crystal & space group & system & method & remark & result & experimental value \\
\hline
MnSe & P63/mmc & +1.5% biaxial strain in the (10-10) plane, other dimensions held & MACE-MPA-0 (machine-learned potential) & without LO-TO splitting & ω_max(Γ) 174 cm^-1 & - \\
thallous carbonate (Tl2CO3) & C2/m & +3% biaxial strain in the (010) plane & mBJ & doubtful & directional harmonic mean hole mass ⟨1/mh*⟩⁻¹ 1.937 m0 & - \\
Zn3Se2Te & P-3m1 & - & MS2 & - & density of states within about 0.2 eV of the Fermi energy 0.235 states/eV per atom & - \\
Sb4Se3Te3 & - & 2D slab, +3% biaxial strain in its plane & LAK & - & directional harmonic mean hole mass ⟨1/mh*⟩⁻¹ 0.804 m0 & - \\
HgSnSeTe & Ima2 & - & TPSS & - & average volume per atom 27.6 Å^3/atom & - \\
NiS3 & Pmmm & - & PBEsol & doubtful & Fermi-surface average of vF 6.403 10⁵ m/s & - \\
ReMn2Cu3Al6 & C2/m & +1.5% uniaxial strain along [001] & PBE & - & theoretical E_gap 0.00 eV & - \\
InGa3Se3S & P3m1 & - & r2SCAN+rVV10 & - & lowest q = 0 optical phonon frequency ν_opt (minus sign if imaginary) 19.53 cm^-1 & - \\
HfTiZr2O8 & P-1 & -1.5% biaxial strain in the (001) plane & HSE06 & - & theoretical E_gap 4.07 eV & - \\
In2GaAlO6 & P-6m2 & - & HSE06@PBE & - & theoretical E_gap 3.20 eV & - \\
Li2AgAl3O6 & C2/m & -0.8% biaxial strain in the (001) plane & PBE & - & average volume per atom 9.4 Å^3/atom & - \\
GeSc2Se2Te2 & - & 2D slab, -0.5% biaxial strain in its plane & LDA & - & density of states within about 0.2 eV of the Fermi energy 0.295 states/eV per atom & - \\
LiBiGe2O6 & P4/mmm & - & PBE & - & shear modulus (VRH average) 92.17 GPa; aggregate Young's modulus Y (VRH) 234.7 GPa; C11 282.3 GPa; C12 102.9 GPa; C13 130.4 GPa & - \\
Li2NbTaO6 & R-3 & R-3 order with 100% unlike pairs & revPBE & doubtful: it includes the strain energy of another functional's geometry & energy relative to the ordered R3 structure 0.757 meV/atom & - \\
FeCo2Pt & P2/m & +2.25% shear strain between [010] and [100] & EAM (force field) & - & E_strain 1.308 meV/atom; τ_shear 1.567 GPa & - \\
WMoS4 & P-6m2 & -2.4% biaxial strain in the (0001) plane & PBEsol+SOC & - & theoretical E_gap 0.76 eV & unstrained WMoS4 (alloy, P63/mmc): band gap = 1.4 eV (photoluminescence at ambient conditions) \\
SrCaGa2H2F8 & I4/mmm & -2% biaxial strain in the (100) plane & PET-OMat-S (machine-learned potential) & - & E_strain 5.538 meV/atom; average in-plane normal stress (+ tensile, − compressive) -3.406 GPa & - \\
Pb3SeTe2 & P3m1 & - & HSE06 & - & theoretical E_gap 0.78 eV & - \\
SnGeAs2 & I-42d & - & PBEsol & - & ΔHf 0.14 eV per atom & - \\
W2Se3Te & P3m1 & - & PBE+D3(BJ) & - & ΔHf -0.42 eV per atom & - \\
PtCuAl4 & Cmmm & at 3 GPa & r2SCAN & - & a 5.680 Å; cell length b 8.308 Å; lattice constant c 4.152 Å; mass per unit volume 6.214 g/cc; mean NN distance 2.502 Å; smallest first-neighbour distance of platinum 2.516 Å & - \\
TaGeSi & P3_212 & -1% biaxial strain in the (11-20) plane & PBEsol & - & strain component in the direction normal to (11-20) 0.497 % & - \\
ZrTi3O8 & Cm & +1.6% biaxial strain in the (100) plane & rigid-ion Morse (force field) & - & E_strain 5.069 meV/atom; average in-plane normal stress (+ tensile, − compressive) 3.886 GPa & - \\
RuNiAl2 & P4/mmm & -3% biaxial strain in the (001) plane & PBE & - & strain component in the direction normal to (001) 2.557 % & - \\
AlB2-type holmium diboride & - & -1% biaxial strain in the (0001) plane & PBE & - & Fermi-surface average of vF 2.581 10⁵ m/s; largest atomic spin magnetic moment 3.774 Bohr magnetons; E_strain 2.796 meV/atom; average in-plane normal stress (+ tensile, − compressive) -3.731 GPa & - \\
IrPtNi6Si8 & Pm & - & PBEsol & - & ΔHf -0.63 eV per atom & - \\
TaNbTe4 & P-6m2 & -2% biaxial strain in the (0001) plane & rev-vdW-DF2 & - & strain component in the direction normal to (0001) 0.902 % & - \\
InAlPAs & Pmm2 & - & GW (G₀W₀@LDA) & - & theoretical minimum direct band gap 1.222 eV & - \\
Ti3MoSi2C6 & C2 & -2% biaxial strain in the (001) plane & r2SCAN & - & average volume per atom 11.9 Å^3/atom & - \\
Ba2SbTaO6 & Fm-3m & at 5 GPa & HSEsol & - & theoretical minimum direct band gap 2.372 eV & - \\
Na4Mg2CS2 & P4/mmm & - & PBE & - & ΔHf -0.17 eV per atom & - \\
Ge5Si3 & P3m1 & at 4 GPa & PBE & - & average volume per atom 21.4 Å^3/atom & - \\